trigonal Ba2CoTaSe6 (P-3m1); r²SCAN; calculated least direct gap 0.39 eV
K2Pd3Se4 (Fddd), no spin; r²SCAN; calculated least direct gap 1.07 eV
monoclinic Cs4K2Ni2O7 (C2/m); r²SCAN+rVV10; calculated least direct gap 0.26 eV
orthorhombic CaNiV2O5 (C2221); r²SCAN+U; calculated least direct gap 1.40 eV
rhombohedral LaLuAl2O6 (R32); HSE06; calculated least direct gap 6.66 eV; density 7.40 g/cm³; energy above competing phases 55 meV/atom
rhombohedral Na2RuNbO6 (R-3); r²SCAN+rVV10; calculated least direct gap 1.08 eV
tetragonal CsLa2Br5 (I4/mcm); HSE06; calculated least direct gap 0.81 eV
rhombohedral Al3PS3 (R-3m); HSE06; calculated least direct gap 2.26 eV
δ-tantalum oxide nitride; r²SCAN+rVV10; calculated least direct gap 2.32 eV; vs experimental value: TaON (C2/m): smallest direct gap = 2.59 eV (powder, optical)
hexagonal Cs3KHgSe3 (P-62c); HSE06; calculated least direct gap 2.55 eV
monoclinic CuIrF7 (C2/m); r²SCAN; calculated least direct gap 0.46 eV
cubic ordered Na0.25Li0.75Cl (P-43m); PBE; calculated least direct gap 5.49 eV
cubic KTlSe (F-43m); HSE06; calculated least direct gap 1.86 eV; density 3.62 g/cm³
orthorhombic NaB2CN (Pmc21); HSE06; calculated least direct gap 1.93 eV
tetragonal Ba2SrMoO6 (I4/m); HSE06; calculated least direct gap 3.74 eV; density 5.89 g/cm³
CdAl2ThO6 (R32); HSE06; calculated least direct gap 4.67 eV